DFT results

Experimentally, CaCu3Mn4O12 (Im-3) has a volume of 9.49 Å³/atom (diffraction). At the DFT-PBE level, quadruple perovskite CaCu3Mn4O12 shows a cell volume per atom of 9.5 A^3/atom.

According to DFT-PBE, NiAgIn4 (space group I422, no. 97) (+1% biaxial strain parallel to (001), zero out-of-plane strain) has a mean nearest-neighbor separation of 2.857 Å, a smallest first-neighbour distance of indium of 2.917 Å and a largest In–ligand distance in the first coordination shell of 3.642 Å.

At the DFT-PBE level, SrCaNi5Zn5 (space group Cmm2, no. 35) (-1.5% [100] uniaxial strain) shows a cell volume per atom of 15.9 A^3/atom.

At the DFT-PBEsol level, SnWO5 (space group I4mm, no. 107) (at p = 4 GPa) shows a theoretical minimum vertical band gap of 2.659 eV.

According to DFT-PBE, Y4Sc3InN8 (space group P2/m, no. 10) (remark: doubtful: it includes the strain energy of another functional's geometry) has a heat of formation of -1.71 eV atom⁻¹.

At the DFT-PBEsol level, Li3VS4 (space group P-43m) shows a Hill shear modulus of 6.16 GPa, a modulus of elasticity (Hill average) of 15.86 GPa, an elastic modulus C11 of 32.31 GPa, an elastic modulus C12 of 2.49 GPa and an elastic modulus C44 of 3.08 GPa.

As measured, unstrained SnO2 (P42/mnm) has a band gap of 3.6 eV (0 K). At the PBEsol+D3(BJ) level, rutile stannic oxide (space group P42/mnm, no. 136) (+2% [001] uniaxial strain) shows a theoretical bandgap of 0.75 eV.

In experiments on BN (hexagonal layered, P63/mmc), the smallest direct gap is 6.36 eV (film, 300 K, photocurrent excitation spectroscopy). According to PBE0, boron nitride (space group Fmm2, no. 42) (-3% strain along the [010] axis, no transverse cell relaxation) has a theoretical minimum vertical band gap of 6.654 eV.

At the DFT-PBE level, Sr2TiN2Br2 (space group I4/mmm, no. 139) (-1.6% [001] uniaxial strain) shows a theoretical bandgap of 0.17 eV.

According to optB88-vdW, ZrGe3O8 (space group P-4m2, no. 115) has a mh* (harmonic average over directions) of 2.946 m_0.

At the DFT-PBE level, In2ScAlN4 (space group Cm) shows a heat of formation of -0.62 eV atom⁻¹.

According to vdW-DF-C09, GaIn2P3 (space group Cmcm, no. 63) has a mean density of states in a window of roughly ±0.4 eV centred on EF of 0.413 states/eV per atom.

At the DFT (LDA) level, Pt3Ga2Sb2 (space group C2/m, no. 12) shows a mean density of states in a window of roughly ±0.2 eV centred on EF of 0.366 states/eV per atom.

At the rev-vdW-DF2 level, Ge2InGaTe5 (space group P3m1, no. 156) ((0001) biaxial strain, ε = +2.25%) shows a unit-cell parameter a of 4.289 Å, a length of lattice vector c of 16.24 Å, a density of 6.212 g cm⁻³, a mean nearest-neighbor separation of 2.913 Å, a smallest first-neighbour distance of gallium of 2.793 Å and a largest Ga–ligand distance in the first coordination shell of 2.793 Å.

According to TPSS, NaCl-type sodium hydride (+2.4% strain along the [001] axis, no transverse cell relaxation) has an electron effective mass m* of 0.49 m_0.

According to PW91, Li3In (space group Fm-3m, no. 225) has a cell volume per atom of 18.4 A^3/atom.

According to MACE-MPA-0 (machine-learned potential), InGaAlN3 (space group Imm2, no. 44) has a heat of formation of -0.24 eV atom⁻¹.

Experimentally, CaFCl (PbFCl type, P4/nmm) at ambient pressure has a = 3.894, c = 6.818 Å (single crystal, X-ray diffraction). According to DFT-PBEsol, rorisite (CaFCl) (at p = 2.5 GPa) has a unit-cell parameter a of 3.811 Å, a length of lattice vector c of 6.638 Å, a density of 3.255 g cm⁻³, a mean nearest-neighbor separation of 2.511 Å, a smallest first-neighbour distance of calcium of 2.318 Å and a largest Ca–ligand distance in the first coordination shell of 2.318 Å.

According to DFT-r2SCAN, TiMoCN (space group R3m, no. 160) has a mean density of states in a window of roughly ±0.2 eV centred on EF of 0.371 states/eV per atom and a mean carrier speed at the Fermi energy of 5.443 10⁵ m/s.

According to DFT-PBEsol, Sc5Nb (space group Pmm2, no. 25) has a theoretical bandgap of 0.00 eV.

At the DFT-PBE level, Ba2SrZr3O9 (space group P4/mmm, no. 123) shows a density of 5.791 g cm⁻³, a mean nearest-neighbor separation of 2.271 Å, a unit-cell parameter a of 4.209 Å, a length of lattice vector c of 12.63 Å and a Zr-site bond length averaged over the 6 nearest neighbours of 2.104 Å.

According to MACE-MPA-0+D3(BJ) (machine-learned potential), CdZn3Te4 (space group P-43m) has a heat of formation of -0.37 eV atom⁻¹.

Experiment gives unstrained GaAs0.5Sb0.5 (alloy, F-43m) a band gap of 0.81 eV. According to DFT-PBE, CuAu-ordered GaAs0.5Sb0.5 (space group P-4m2, no. 115) (fixed Al2AsSb cell) has a theoretical bandgap of 0.00 eV.

According to DFT (LDA), Sc2YInO6 (space group R3, no. 146) ((0001) biaxial strain, ε = +0.5%) has a theoretical bandgap of 3.69 eV.

According to DFT-PBEsol, ordered Ta0.5Nb0.5 (space group Cmmm, no. 65) (fixed TaMo cell) has a DOS(EF) of 1.325 states/eV per atom and a mean carrier speed at the Fermi energy of 5.606 10⁵ m/s.

When CuBr (F-43m) is measured, the band gap is 3.08 eV (γ, 0 K, direct). According to DFT-PBEsol, γ-cuprous bromide (space group F-43m, no. 216) has a theoretical minimum vertical band gap of 0.439 eV.

According to DFT-PBEsol, GaBP2 (space group P3m1) (+0.8% biaxial strain in the (0001) plane) has a unit-cell parameter a of 3.516 Å, a length of lattice vector c of 5.895 Å, a density of 3.749 g cm⁻³, a mean nearest-neighbor separation of 2.081 Å, a smallest first-neighbour distance of phosphorus of 1.976 Å and a largest P–ligand distance in the first coordination shell of 2.334 Å.

At the DFT (LDA) level, K3BaSe2I (space group P4/mmm) shows an electron effective mass m* of 0.31 m_0.

According to DFT-PBE, HfNiSi2 (space group Pmma, no. 51) has a cell volume per atom of 15.2 A^3/atom.

According to DFT-PBEsol, Sn2Ge3Si7 (space group Cm, no. 8) (+1.5% [001] uniaxial strain) has a mean density of states in a window of roughly ±0.4 eV centred on EF of 0.194 states/eV per atom, a strain energy of 2.029 meV per atom and a σ (uniaxial, tension positive) of 1.951 GPa.

According to DFT-r2SCAN, ordered Ga0.5Al0.5N (space group P3m1, no. 156) has a heat of formation of -1.18 eV atom⁻¹.

According to DFT-PBE, Zr3TiN4 (space group R-3m) has a unit-cell parameter a of 3.197 Å, a length of lattice vector c of 31.19 Å, a density of 6.813 g cm⁻³, a mean nearest-neighbor separation of 2.246 Å, a smallest first-neighbour distance of zirconium of 2.273 Å and a largest Zr–ligand distance in the first coordination shell of 2.286 Å.